First-principles data

We ran r2SCAN on titanium diselenide (space group P4₂/mnm, no. 136) (remark: without LO-TO splitting) and found that its highest zone-center phonon is 313 cm⁻¹.
We ran r2SCAN on L10 NiPt and found that its magnetic moment is 0.63 μB per atom. When Ni0.5Pt0.5 (alloy, Fm-3m) is measured, the saturation moment per atom is 0.22 μB (average moment per atom).
When ordered Al₀.₅In₀.₅Sb (space group P4̄m2, no. 115) is calculated with r2SCAN, the highest zone-centre vibration of the computed cell is 311.4 cm⁻¹ and the energy of mixing from InSb and AlSb in the F-43m structure is 8.947 meV/atom.
We ran HSE06 on CaNi₃Al₂ (space group P6/mmm, no. 191) (at a pressure of 4 GPa) and found that its lowest optical phonon at the zone centre (negative if imaginary) is -25.68 cm⁻¹.